Computed values

niccolite (NiAs) was studied in DFT-r2SCAN, where its density of states within about 0.2 eV of the Fermi level equals 0.481 states/eV per atom. Sn [P6₃/mmc] (+1.6% biaxial strain in the (11-20) plane, other dimensions held) was studied in DFT-PBEsol, where its density of states within about 0.2 eV of the Fermi level equals 0.058 states/eV per atom, its energy relative to the unstrained cell equals 5.420 meV/atom and its mean in-plane stress, positive in tension equals 1.482 GPa. Within LDA (VWN), ZnTe [F-43m] is found to have a calculated band gap of 1.0 eV. Measurements on it find a band gap of 2.25 eV (zinc blende). CoNiAu₂Sn₄ [P2/m] was studied in PET-OMat-S (machine-learned potential), where its shear modulus (Hill average) equals 37.14 GPa, its Young's modulus (Hill average) equals 98.39 GPa, its Poisson's ratio (Hill average) equals 0.325, its longitudinal speed of sound in a polycrystal equals 3.736 km/s, its transverse speed of sound in a polycrystal equals 1.904 km/s and its elastic Debye temperature equals 234.1 K. Within GLLB-SC, spinel CdAl₂O₄ (+1.6% uniaxial strain along [001]) is found to have a mean electron mass of 0.37 m_e. WSnGe2O8 [P2/m] was studied in DFT-PBE, where its energy of formation equals -1.5 eV/atom. As₄P₃Cl₃ [Pc] was studied in PBE+D3(BJ), where its mean electron mass equals 0.53 m_e. Within HSE03, ordered Ba₀.₅Ca₀.₅ZrO₃ [Amm2] is found to have a calculated band gap of 4.6 eV. C11b NbSi₂ [I4/mmm] was studied in PET-MAD-S 1.6 (machine-learned potential) (remark: without LO-TO splitting), where its top optical phonon equals 339 cm-1. BaSrHfZrO6 [Pmmm] (+1% uniaxial strain along [001], other dimensions held) was studied in DFT-r2SCAN, where its mean electron mass equals 0.51 m_e. 4H-SiC [P6₃mc] (+0.75% biaxial strain in the (0001) plane) was studied in DFT-PBE, where its strain normal to the (0001) plane equals -0.139 %. Within DFT-r2SCAN, AuInSnO₄ [Pmc2₁] is found to have a volume of 13 Å³/atom. Within DFT-PBE, SrF₂ [Pnma] is found to have a lowest optical phonon at the zone centre (negative if imaginary) of 51.37 cm⁻¹, a mean electronic relative permittivity of 2.373 and a long-wavelength refractive index (mean over directions) of 1.540. Experimentally, it has a refractive index of 1.482 (at 589 nm, 9-coordinate polymorph). Experimentally, SrF2 (Fm-3m) has an electronic permittivity of 2.07 (on a single crystal). Within HSE06@PBE, In2GaYN4 [Pm] (+1% uniaxial strain along [001]) is found to have a calculated smallest direct gap of 1.611 eV. Within DFT-PBEsol, GeSi2O6 [C222] (-2.25% biaxial strain in the (001) plane) is found to have an energy relative to the unstrained cell of 5.591 meV/atom and a mean in-plane stress, positive in tension of -2.580 GPa. Within DFT-PBE, Be₂YN₂Cl [P6̄m2] (remark: without LO-TO splitting) is found to have a top optical phonon of 801 cm-1. Within PET-OMat-S (machine-learned potential), MnNbP₂ [P3̄m1] is found to have a shear modulus (Hill average) of 90.25 GPa, a Young's modulus (Hill average) of 222.9 GPa, an elastic constant C11 of 183.1 GPa, an elastic constant C12 of 67.72 GPa, an elastic constant C13 of 137.9 GPa and an elastic constant C33 of 349.6 GPa. Within MACE-MPA-0 (machine-learned potential), RhSb3 [Im-3] (+1.2% biaxial strain in the (001) plane) is found to have a volume of 26 Å³/atom. Measurements on unstrained RhSb3 (Im-3) find a volume of 24.59 Å³/atom (diffraction). 2H-AlN (-1.5% uniaxial strain along [11-20]) was studied in PET-OMat-S (machine-learned potential), where its energy relative to the unstrained cell equals 2.505 meV/atom and its uniaxial stress, positive in tension equals -5.048 GPa. B3 AlP (+1.6% biaxial strain in the (001) plane, other dimensions held) was studied in DFT-PBE, where its lowest optical phonon at the zone centre (negative if imaginary) equals 410.5 cm⁻¹. A sheet of CrNbSe4 was studied in revPBE, where its net moment equals 0.5 μB/atom. Within PET-MAD-S 1.6 (machine-learned potential), ThCu2Ge2 [P4/nmm] is found to have a lowest optical phonon at the zone centre (negative if imaginary) of 25.62 cm⁻¹. CdZnNb2S7 [C2] (-0.75% biaxial strain in the (001) plane) was studied in PBE0@PBE, where its calculated smallest direct gap equals 2.281 eV. Within DFT (LDA), In₂CS [R3m] (+2% biaxial strain in the (0001) plane) is found to have a volume of 21 Å³/atom. Within DFT-r2SCAN, LaNi₂SnSi [I4mm] is found to have an energy of formation of -0.6 eV/atom. Within MACE-MPA-0 (machine-learned potential), HfSnO₄ [Cmmm] is found to have a shear modulus (Hill average) of 92.77 GPa and a Young's modulus (Hill average) of 238.8 GPa. Within DFT-PBE, Pd₂NiGe₂Si [P4̄m2] (-1.2% biaxial strain in the (001) plane) is found to have a density of states within about 0.2 eV of the Fermi level of 0.293 states/eV per atom. Within MACE-MPA-0+D3(BJ) (machine-learned potential), ordered Mg₀.₅Zn₀.₅O [P3m1] (P3m1 order with 50% unlike pairs) is found to have a volume of 12 Å³/atom. Within PBE+D3(BJ), ordered MoS₀.₅Se₀.₇₅Te₀.₇₅ [Pm] (+1.5% uniaxial strain along [100], other dimensions held) is found to have a density of states within about 0.4 eV of the Fermi level of 0.383 states/eV per atom, an energy relative to the unstrained cell of 2.168 meV/atom and a uniaxial stress, positive in tension of 2.354 GPa. A sheet of CaH2O2 (-1.5% biaxial strain in its plane) was studied in PET-OMat-S (machine-learned potential) (remark: without LO-TO splitting), where its top optical phonon equals 3810 cm-1. Within DFT-PBEsol, ScInGa₂O₆ [P3m1] (+1% biaxial strain in the (0001) plane, other dimensions held) (remark: doubtful) is found to have a hole mass (harmonic mean over directions) of 0.653 m_e. NbV₃Se₈ [C2/m] was studied in DFT-PBEsol, where its net moment equals 0.3 μB/atom.